Q: What does GGA-PBEsol give for MnZn$_{12}$ [Im$\bar{3}$]?
A: The density of states N(E) averaged over approximately E$_F$ ± 0.4 eV is 0.406 states/eV per atom, the degree of spin polarisation around E$_F$ is -8.93 % and the maximum site-projected spin moment is 2.302 Bohr magnetons.

Q: What does HSE give for Sc3Te4 [I-43d]?
A: The density of states N(E) averaged over approximately E$_F$ ± 0.4 eV is 0.685 states/eV per atom.

Q: What does MN15-L give for InB$_2$As$_3$ [P6$_3$mc]?
A: The density of states N(E) averaged over approximately E$_F$ ± 0.4 eV is 0.256 states/eV per atom.

Task: estimate the GGA-PBEsol result for Mn$_2$Ga$_5$ [P4/mbm] (pressurized to 12 GPa).
Answer: density of states N(E) averaged over approximately E$_F$ ± 0.4 eV 0.461 states/eV per atom, degree of spin polarisation around E$_F$ -20.57 % and maximum site-projected spin moment 1.851 Bohr magnetons
Measurements on Mn2Ga5 (P4/mbm) at ambient pressure find an ordered moment of 1.777 μB (for Mn, neutron diffraction).